{"compound": "4H-Ge", "space_group": "P63/mmc", "system": "-2.4% uniaxial strain along [11-20]", "method": "HSE06", "lattice constant a [Å]": 4.006, "lattice constant c [Å]": 13.20, "density [g/cm³]": 5.343, "mean distance to the nearest neighbour [Å]": 2.437, "shortest distance from Ge to its first shell of neighbours [Å]": 2.437, "longest distance from Ge to its first shell of neighbours [Å]": 2.474, "lab value": "unstrained Ge (4-layer polytype, P63/mmc): a = 3.99, c = 13.107 Å (powder X-ray diffraction refinement); unstrained Ge (cubic, Fd-3m): density = 5.323 g/cm³ (298 K)"}
{"compound": "NdCsS₂", "space_group": "P6₃/mmc", "system": "-1.5% biaxial strain in the (0001) plane", "method": "PBEsol", "lattice constant a [Å]": 4.097, "lattice constant c [Å]": 15.95, "density [g/cm³]": 4.887, "mean distance to the nearest neighbour [Å]": 2.956, "shortest distance from S to its first shell of neighbours [Å]": 2.794, "longest distance from S to its first shell of neighbours [Å]": 2.794, "lab value": "unstrained NdCsS2 (P63/mmc): a = 4.205 Å"}
{"compound": "CrWTa₄", "space_group": "P4/mmm", "method": "r2SCAN", "lattice constant a [Å]": 3.189, "lattice constant c [Å]": 9.775, "density [g/cm³]": 16.03, "mean distance to the nearest neighbour [Å]": 2.732}
{"compound": "MgSr₂B₂O₆", "space_group": "C2/m", "method": "PBEsol", "lattice constant a [Å]": 9.013, "lattice constant b [Å]": 5.135, "lattice constant c [Å]": 6.072, "density [g/cm³]": 4.278, "mean distance to the nearest neighbour [Å]": 1.660, "β of the conventional cell [°]": 118.8, "lab value": "a = 9.046, b = 5.158, c = 6.103 Å (single crystal, 113 K, single-crystal X-ray diffraction, on the paper's own axes)"}
{"compound": "Al₅P₂AsN₂", "space_group": "I4̄m2", "system": "at 1.5 GPa", "method": "r2SCAN", "lattice constant a [Å]": 3.617, "lattice constant c [Å]": 24.25, "density [g/cm³]": 3.138, "mean distance to the nearest neighbour [Å]": 2.152, "shortest distance from Al to its first shell of neighbours [Å]": 1.964, "longest distance from Al to its first shell of neighbours [Å]": 2.369}
{"compound": "cubic SrCl₂", "system": "+2.4% biaxial strain in the (111) plane", "method": "r2SCAN", "lattice constant a [Å]": 7.043, "density [g/cm³]": 3.019, "mean distance to the nearest neighbour [Å]": 2.982, "shortest distance from Cl to its first shell of neighbours [Å]": 2.982, "longest distance from Cl to its first shell of neighbours [Å]": 3.072, "strain normal to the (111) plane [%]": -2.756, "lab value": "unstrained SrCl2 (cubic, Fm-3m): density = 3.052 g/cm³ (298 K); unstrained SrCl2 (fluorite type, Fm-3m): a = 6.977 Å"}
{"compound": "ScYNaKTe₄", "space_group": "P2/m", "method": "r2SCAN", "lattice constant a [Å]": 7.577, "lattice constant b [Å]": 4.378, "lattice constant c [Å]": 8.289, "density [g/cm³]": 4.481, "mean distance to the nearest neighbour [Å]": 3.106, "β of the conventional cell [°]": 107.8}
{"compound": "MgZr3", "space_group": "Pmmn", "method": "r2SCAN", "lattice constant a [Å]": 5.181, "lattice constant b [Å]": 6.270, "lattice constant c [Å]": 5.595, "density [g/cm³]": 5.445, "mean distance to the nearest neighbour [Å]": 3.123}
{"compound": "ordered K₁.₅Rb₀.₅GeAs₂", "space_group": "Cm", "system": "-2% uniaxial strain along [100]", "method": "r2SCAN", "lattice constant a [Å]": 14.96, "lattice constant b [Å]": 6.584, "lattice constant c [Å]": 7.117, "density [g/cm³]": 3.433, "mean distance to the nearest neighbour [Å]": 2.841, "shortest distance from Rb to its first shell of neighbours [Å]": 3.457}
{"compound": "CuTiHf", "space_group": "I4mm", "method": "r2SCAN", "lattice constant a [Å]": 3.056, "lattice constant c [Å]": 10.82, "density [g/cm³]": 9.522, "mean distance to the nearest neighbour [Å]": 2.725}
{"compound": "B3P2Sb", "space_group": "P3m1", "system": "+1% biaxial strain in the (0001) plane", "method": "r2SCAN", "lattice constant a [Å]": 3.417, "lattice constant c [Å]": 8.303, "density [g/cm³]": 4.276, "mean distance to the nearest neighbour [Å]": 2.000, "shortest distance from P to its first shell of neighbours [Å]": 1.923, "longest distance from P to its first shell of neighbours [Å]": 2.071}
{"compound": "SnPbF₄", "space_group": "Amm2", "method": "PBEsol", "lattice constant a [Å]": 5.768, "lattice constant b [Å]": 6.018, "lattice constant c [Å]": 5.938, "density [g/cm³]": 6.476, "mean distance to the nearest neighbour [Å]": 2.330, "mean distance from Pb to its 8 nearest neighbours [Å]": 2.567, "lab value": "SnPbF4 (tetragonal, P4/nmm): density = 6.57 g/cm³ (X-ray density)"}